Calculated properties

strontium gallate (Pnma), same cell size and shape as CaGa<sub>2</sub>O<sub>4</sub>; r2SCAN meta-GGA; average electron effective mass 0.32 m₀
HfW2 (P63/mmc); DFT (PBEsol); V/N 17.9 A^3/atom [observed: HfW2 (Fd-3m): volume 18.08 Å³/atom (diffraction)]
Mn3Si (P63/mmc); MACE-MPA-0 (machine-learned potential) (remark: not the ground state); second-order elastic constant C<sub>44</sub> 29.20 GPa; isotropic Poisson ratio (VRH) 0.405; v<sub>L</sub> (polycrystal) 5.197 km s⁻¹; polycrystalline shear wave velocity 2.080 km s⁻¹; Debye temperature from elastic constants 315.1 K
rock-salt NbC (Fm-3m), +2.25% shear strain between [110] and [001]; r2SCAN meta-GGA; strain energy E<sub>s</sub> 3.090 meV atom⁻¹; shear stress σ<sub>s</sub> 4.027 GPa
CaAl<sub>2</sub>As<sub>2</sub> (P6<sub>3</sub>/mmc); DFT (PBEsol); Hill-averaged shear modulus G<sub>H</sub> 40.29 GPa; VRH Young's modulus 99.38 GPa; second-order elastic constant C<sub>11</sub> 122.0 GPa; second-order elastic constant C<sub>12</sub> 34.99 GPa; second-order elastic constant C<sub>13</sub> 33.47 GPa
ordered Ta<sub>0.875</sub>Nb<sub>0.125</sub> (Pmmm); MACE-MPA-0 (machine-learned potential); bulk modulus 196 GPa
Cd<sub>3</sub>STe<sub>2</sub> (Imm2); LAK; calculated band gap 1.01 eV
W2CoPt2Si4 (P3m1); HSE06 hybrid DFT; D(E) averaged from about 0.2 eV below to about 0.2 eV above E<sub>F</sub> 0.363 states/eV per atom
W<sub>2</sub>Cu (P6<sub>3</sub>/mmc); DFT-LDA; D(E) averaged from about 0.2 eV below to about 0.2 eV above E<sub>F</sub> 0.592 states/eV per atom
Zr<sub>4</sub>GaCdC<sub>2</sub> (P-6m2); r2SCAN meta-GGA; calculated band gap 0.00 eV
yavapaiite-type SrGeP<sub>2</sub>O<sub>8</sub> (C2/m); vdW-DF2; 50th-percentile optical transition energy 10.80 eV
InFeTa<sub>2</sub>O<sub>8</sub> (Cm); N12; max. atomic spin moment m<sub>s</sub> 3.889 μ_B
ordered LaCuAl<sub>0.5</sub>Ga<sub>2.5</sub> (Amm2); HSE06 hybrid DFT; D(E) averaged from about 0.2 eV below to about 0.2 eV above E<sub>F</sub> 0.283 states/eV per atom
MoIr<sub>3</sub> (P6<sub>3</sub>/mmc); r2SCAN+rVV10 (remark: doubtful); D(E) averaged from about 0.2 eV below to about 0.2 eV above E<sub>F</sub> 0.643 states/eV per atom
ScCu (Pm-3m), same cell size and shape as ScAg; DFT (PBEsol) (remark: without LO-TO splitting); highest phonon wavenumber at q = 0 (without LO–TO splitting) 138 cm⁻¹
gallium orthotantalate (P1); DFT (PBEsol) (remark: doubtful); hole effective mass m<sub>h</sub>* harmonically averaged over directions 3.221 m₀